Calculated properties

| Formula | Space group | lab value | Theory | Remark | Result |
|---|---|---|---|---|---|
| Mg2Ni3Si-type Sm2Rh3Ga | - | - | PBEsol | - | ΔE(f → empty bands) in the Hubbard-I limit 5.1 eV |
| VFeSb | P63/mmc | - | PBEsol | the magnetic order is undecided | magnetic moment 0.00 Bohr magnetons per atom |
| Rb6AlSb3 | P21/m | volume 40.44 Å³/atom (diffraction) | r²SCAN+rVV10 | - | volume 39.7 Å3/atom |
| Ti6Mn7H2 | C2 | - | r2SCAN | - | volume 13.1 Å3/atom |
| WGa4 | Im-3m | - | r2SCAN | - | formation energy from the elements -0.09 eV/atom |
| Li2ZrBr4Cl2 | Cc | - | HSE06 | - | computed bandgap energy 3.99 eV |
| BaAg2P4 | I4/mmm | - | HSE06 | - | computed bandgap energy 0.00 eV |
| FeO (iron(II) oxide) | R-3m | - | r²SCAN+U | - | magnetic moment 0.28 Bohr magnetons per atom |
| Eu2Pt2SiP | P-6m2 | - | PBE | - | highest magnetic moment on any atom 6.64 μ_B; volume magnetization μ0M 0.00 T; modulus of the electron spin polarization P(EF) 0.0 %; energetic preference for ferromagnetism over the lowest-lying alternative ordering 0.0 meV per magnetic atom |
| CaZnIn | P63/mmc | - | r2SCAN | - | magnetic moment 0.00 Bohr magnetons per atom |
| LiSrC2N | Pm | - | PBEsol | - | volume 14.0 Å3/atom |
| BaHgO2 | R-3m | BaHgO2 (P6322): volume 20.59 Å³/atom (diffraction) | r²SCANh | - | volume 23.7 Å3/atom |